Computed values

Q: What does r2SCAN give for the (001) surface plane of Ga₄La₃ (Immm)?
A: The work function φ is 2.4 eV.

Q: What does HSE06 give for Al₁₆InSb₁₅O₄₈ (R3)?
A: The calculated energy band gap is 3.5 eV.

Q: What does r2SCAN give for the (311̄) surface plane of Zn₂La₄N (C2/m)?
A: The specific surface energy is 0.7 J m⁻².

Task: estimate the r2SCAN+rVV10 result for α-GeSe (Pnma).
Answer: bulk modulus 29 GPa
When GeSe (Pnma) is measured, the bulk modulus is 37.9 GPa.

Q: What does r2SCAN+rVV10 give for Sc₂GeS (R3̄m)?
A: The density is 4.19 g/cm3, the energy relative to the most stable decomposition products is 29 meV/atom, the cohesive energy of the solid is 5.44 eV per atom and the Fermi-level density of states is 0.21 per eV per atom.

Q: What does r2SCAN+rVV10 give for GaTe (I4/mcm)?
A: The calculated energy band gap is 0.1 eV.
In experiments on GaTe (layered, C2/m), the band gap is 1.8 eV (0 K).

Task: estimate the r2SCAN, of the electrons alone, at long wavelengths result for BaCaO₄ (P1̄).
Answer: optical birefringence 0.132 and refractive index (RI) 1.825

Q: What does r2SCAN+rVV10 give for Ni7PtSi8 (P-1)?
A: The volume is 12 Å³/atom.

Q: What does PBEsol give for Cu₄Y₃Si₄ (Immm)?
A: The volume is 16 Å³/atom.

Q: What does r2SCAN+rVV10 give for Bi₁₂Rh₄Sr (Im3̄)?
A: The volume is 27 Å³/atom.

Q: What does PBEsol give for the (101) surface plane of Zn₂IrCa₃ (Pnma)?
A: The work function φ is 2.7 eV.

Q: What does r2SCAN give for In₅Mg₃ (Cmmm)?
A: The bulk modulus is 46 GPa.

Q: What does r2SCAN give for Sn₂Zn₂Ba (I4/mmm)?
A: The volume is 26 Å³/atom.
Experiment gives Sn2Zn2Ba (P4/nmm) a volume of 24.92 Å³/atom (diffraction).

Task: estimate the the study of a defect (r2SCAN+rVV10, along one configuration coordinate) result for bismuth-site lead in Bi₃ScBa₃ (Cmce).
Answer: total Huang-Rhys (HR) factor of the defect centre 8.7 and width of the acceptor-related luminescence band at room temperature 0.22 eV

Q: What does r2SCAN give for the (20-21) surface of Ti2Ni3Si (P63/mmc)?
A: The specific surface energy is 2.4 J m⁻².

Task: estimate the r2SCAN result for the (103) surface plane of BiIn₄Te₂ (I4₁/amd) (remark: on (103), O next to In, H to Te).
Answer: H₂O dissociation barrier relative to the adsorbed molecule at the r2SCAN level 1.03 eV, r2SCAN E_act for surface dissociation of H₂O (gas-phase initial state) 0.62 eV and r2SCAN transition-state energy for H₂O dissociation 0.622 eV